Computed values

r²SCAN run on cubic ReO3 (Pm-3m), +0.5% uniaxial strain along [111] finished: density of states within about 0.2 eV of the Fermi level = 0.216 states/eV per atom, mean Fermi velocity = 8.854 10⁵ m/s, Drude plasma energy (mean over directions) = 5.851 eV, Drude plasma energy (in the basal plane) = 5.832 eV, Drude plasma energy (along c) = 5.889 eV, resistivity times mean free path, ρλ (mean over directions) = 13.02 10⁻¹⁶ Ω m² [experimental value: ReO3 (Pm-3m): plasma energy = 5.5 eV (by Drude analysis of optical data, on a bulk sample)]
PET-OMAD-S (machine-learned potential) run on monoclinic tin hafnium oxide (SnHfO3) (P21/m) finished: shear modulus (Hill average) = 54.11 GPa, Young's modulus (Hill average) = 134.4 GPa, Poisson's ratio (Hill average) = 0.242, longitudinal speed of sound in a polycrystal = 4.435 km/s, transverse speed of sound in a polycrystal = 2.586 km/s, elastic Debye temperature = 352.9 K
HSE06 run on tetragonal lithium cadmium iodide (Li2CdI4) (P-42m), +1.2% biaxial strain in the (001) plane finished: calculated smallest direct gap = 3.643 eV
HSE06 run on NbPtGe (P63mc), on the lattice of ZrPtGe finished: calculated band gap = 0.00 eV [experimental value: unstrained NbPtGe (Pnma): band gap = 0 eV (metallic, no gap)]
PBEsol run on orthorhombic Cd4 S1 Se3 (Amm2) finished: highest zone-centre vibration of the computed cell = 267.8 cm⁻¹, energy of mixing from CdS and CdSe in the P42/mnm structure = 4.398 meV/atom
MS1 run on orthorhombic C4 Si3 Ti1 (Pmm2), +1% biaxial strain in the (001) plane finished: volume = 11.2 Å³/atom
r²SCAN run on tetragonal sodium cadmium tin selenide (Na2CdSnSe4) (I-4) finished: static dielectric constant = 7.9
rVV10 run on monoclinic hafnium tin selenide (HfSn2Se6) (C2/m), on the lattice of TiSn2Se6 finished: lowest optical phonon at the zone centre (negative if imaginary) = 26.54 cm⁻¹